With r2SCAN meta-GGA, we obtain for In2NbHf3 (Cmmm) a volume of 21 Å^3/atom.
Calculations on Sn3Mo2Sc4C3 (C2/c) with r2SCAN meta-GGA yield a volume of 16 Å^3/atom.
Calculations on TaKBr6 (F-43m) with r2SCAN+rVV10 yield a volume of 35 Å^3/atom.
With r2SCAN meta-GGA, we obtain for PtAgLa2O6 (C2/m) a volume of 14 Å^3/atom.
Calculations on In3Sc2DyTe6 (C2/m) with r2SCAN+rVV10 yield a volume of 31 Å^3/atom.
Calculations on BaHAsO4·H2O (Pbca) with r2SCAN meta-GGA yield a volume of 12 Å^3/atom. In the lab, BaHAsO4·H2O (Pbca) shows a volume of 12.45 Å³/atom (diffraction).
With r2SCAN meta-GGA, we obtain for K9Sm3Si12O32F2 (P-1) a volume of 15 Å^3/atom. Measurements on it find a volume of 15.42 Å³/atom (294 K, diffraction).
With r2SCAN+rVV10, we obtain for TiUNa2Te4 (P2/m) a volume of 30 Å^3/atom.
Calculations on AgAcO2 (P63/mmc) with r2SCAN meta-GGA yield a volume of 21 Å^3/atom.
With r2SCAN+U, we obtain for ZnFeF5 (P21/c) a volume of 13 Å^3/atom.
With r2SCAN+rVV10, we obtain for HgRb2HCl5 (Cmc21) a volume of 27 Å^3/atom.
With r2SCAN meta-GGA, we obtain for Co4LaNaP4 (P4/mmm) a volume of 15 Å^3/atom.
Calculations on NiNaHP2O7 (P-1) with r2SCAN+U yield a volume of 11 Å^3/atom.
With r2SCAN meta-GGA, we obtain for Ga2IrNi3Mn2 (P-4m2) a volume of 13 Å^3/atom.
With r2SCAN+rVV10, we obtain for SrLaAgTe2S (Cmcm) a volume of 29 Å^3/atom.
With r2SCAN meta-GGA, we obtain for SrNiOsP2 (I-4m2) a volume of 18 Å^3/atom.